Simulation summary

| Formula | Symmetry | Case | Functional | Volume [Å³ per atom] | measured |
|---|---|---|---|---|---|
| SnCdTe₂ | R3̄m | - | MACE-MPA-0 (machine-learned potential) | 30.7 | - |
| PtCdS2 | P4/mmm | - | GGA-PBEsol | 17.3 | - |
| MgCdIn₄O₈ | F4̄3m | - | GGA-PBEsol | 13.4 | - |
| Sn₂GeSeTe₂ | P3̄m1 | - | GGA-PBE | 29.2 | - |
| CsAuTe | Pmma | -1.2% biaxial strain in the (001) plane | PET-OMat-S+D3(BJ) (machine-learned potential) | 38.8 | unstrained CsAuTe (Pmma): volume = 39.55 Å³/atom (diffraction) |
| Zr₂HfCN₂ | P3m1 | - | PET-OMAD-S (machine-learned potential) | 12.0 | - |
| ordered AlP₀.₂₅As₀.₇₅ | Pmm2 | +2% biaxial strain in the (001) plane | r²SCAN+D3(BJ) | 22.5 | - |
| ZrCo6Ge3Si3 | P-6m2 | - | GGA-PBEsol | 12.2 | - |
| MnFeCoPd | Amm2 | -3% biaxial strain in the (001) plane | GGA-PBE | 12.8 | - |
| K₄Mn₃ZnF₁₂ | Im3̄m | - | PBE+U | 15.1 | - |
| W3MoS4Te4 | Pm | +2% uniaxial strain along [010] | r²SCAN+D3(BJ) | 22.4 | - |
| Ga₂NP | R3m | - | CHGNet 0.3.0 (machine-learned potential) | 16.2 | - |